First-principles data

Ge$_2$N$_2$O (space group Cmc2$_1$), under biaxial strain of +0.5% in the (001) plane
functional: PBE
V/N: 15 Å^3/atom
lab value: unstrained Ge2N2O (Cmc21): volume = 13.68 Å³/atom (diffraction)

Tl$_2$BC$_2$ (space group I4/mmm)
functional: PBEsol
V/N: 15 Å^3/atom

β-MnO2 (space group P42/mnm), +1.5% uniaxial strain along [110]
functional: PET-OMat-S (machine-learned potential)
V/N: 10 Å^3/atom
lab value: unstrained MnO2 (P42/mnm): volume = 9.26 Å³/atom (diffraction)

Nb$_6$CN$_2$ (space group P$\bar{3}$1m), P$\bar{3}$1m configuration, 67% heteroatomic pairs
functional: PBEsol
V/N: 13 Å^3/atom

AgInAsCl (space group I212121), -2% biaxial strain in the (001) plane
functional: optB88-vdW
V/N: 28 Å^3/atom

AlN, under biaxial strain of +1% in the (0001) plane
functional: MACE-MPA-0 (machine-learned potential)
V/N: 11 Å^3/atom
lab value: unstrained AlN (P63mc): volume = 10.43 Å³/atom (diffraction)

ordered Sn$_{0.125}$Si$_{0.875}$ (space group R3)
functional: PET-OMAD-S (machine-learned potential)
V/N: 19 Å^3/atom

RuAgO$_3$ (space group Fd$\bar{3}$m)
functional: LDA
V/N: 12 Å^3/atom

HfTi3Si4 (space group Pmmm)
functional: PET-OMAD-S (machine-learned potential)
V/N: 15 Å^3/atom

fcc Ta
functional: r2SCAN
V/N: 19 Å^3/atom
lab value: Ta (P-421m): volume = 18.41 Å³/atom (diffraction)

SrMn$_2$As$_2$ (space group P$\bar{3}$m1), under biaxial strain of +1% in the (0001) plane
functional: PBEsol
remark: not the ground state
V/N: 20 Å^3/atom

ZrTi2Mo2N5 (space group C2/m)
functional: PBE
V/N: 10 Å^3/atom

CuPt-ordered In$_{0.5}$Ga$_{0.5}$As (space group R3m)
functional: MACE-MPA-0 (machine-learned potential)
V/N: 27 Å^3/atom

NaAu4Bi2 (space group R-3m)
functional: PBE
V/N: 23 Å^3/atom

NiAu (space group P$\bar{6}$m2)
functional: PBE
V/N: 15 Å^3/atom

BiScO$_3$ (space group R$\bar{3}$c)
functional: MACE-MPA-0 (machine-learned potential)
V/N: 14 Å^3/atom
lab value: BiScO3 (C2): volume = 13.73 Å³/atom (diffraction)

HfVO$_4$ (space group Pc), under biaxial strain of -3% in the (001) plane
functional: PBEsol
V/N: 10 Å^3/atom

NaBiSe$_2$ (space group R$\bar{3}$m)
functional: vdW-DF-cx
V/N: 27 Å^3/atom

Ti2CoCu (space group P4/mmm), -1% uniaxial strain along [100]
functional: EAM (force field)
V/N: 14 Å^3/atom

Ru
functional: PET-OMAD-S (machine-learned potential)
V/N: 13 Å^3/atom
lab value: volume = 13.55 Å³/atom (diffraction)

Li4CaMgSi2 (space group R3m), +1% biaxial strain in the (0001) plane
functional: PET-OMat-S (machine-learned potential)
V/N: 19 Å^3/atom

orthorhombic perovskite BaTiO$_3$
functional: WC
V/N: 13 Å^3/atom
lab value: volume = 12.87 Å³/atom (diffraction)

CsCl-type RuAl, under biaxial strain of +1.5% in the (111) plane
functional: PET-MAD-S 1.6 (machine-learned potential)
V/N: 14 Å^3/atom
lab value: unstrained RuAl (Pm-3m): volume = 13.39 Å³/atom (diffraction)

MgCuPCl (space group Pmm2), -1.5% strain applied along the [100] axis
functional: SevenNet-0 (machine-learned potential)
V/N: 21 Å^3/atom